First-principles data

1. Hg2Zn4S5Se (R3m, #160), (0001) in-plane biaxial strain of -1%: LDA volume per atom 20.8 A^3/atom
2. Mo3Cu (Immm), on the lattice of Mo3Ag: optB88-vdW theoretical E_gap 0.00 eV
3. CsNdS2 (cesium neodymium sulfide) (P6_3/mmc, #194), under biaxial strain of +3% in the (0001) plane, other dimensions fixed: r2SCAN net magnetization 0.75 Bohr magnetons per atom
4. ordered Bi2S0.5Se1.5Te (R3m, #160): r²SCAN+D4 (remark: doubtful: it includes the strain energy of another functional's geometry) ΔEf -0.37 eV/atom
5. Ti4Pt4In2BiSb (I-4, #82), +4.5% strain applied along the [110] axis: PBEsol (remark: without LO-TO splitting) highest Γ-point phonon frequency 253 cm^-1
6. Sb2GaN2As (P3m1): PBEsol ΔEf 0.35 eV/atom
7. gamma-magnesium orthosilicate: LDA volume per atom 9.1 A^3/atom; vs lab value: volume 9.36 Å³/atom (diffraction)
8. gadolinium orthogallate (R-3c, #167), same cell size and shape as GdAlO3: TASK net magnetization 1.40 Bohr magnetons per atom
9. Ba2BeN2 (I4/mmm): revTPSS volume per atom 20.4 A^3/atom
10. Mg-Cu compound MgCu5 (Cmmm, #65), same cell size and shape as MgNi5: PBEsol lowest ω_opt(Γ) (< 0 if imaginary) 173.9 cm^-1
11. KRb2VO4 (I-42m), at 2.5 GPa: BLYP ε∞ (isotropic average) 2.813, direction-averaged n(0) 1.677, ne − no -0.017
12. C40 tungsten disilicide: PET-OMAD-S (machine-learned potential) B0 215 GPa; vs lab value: WSi2 (I4/mmm): bulk modulus 222 GPa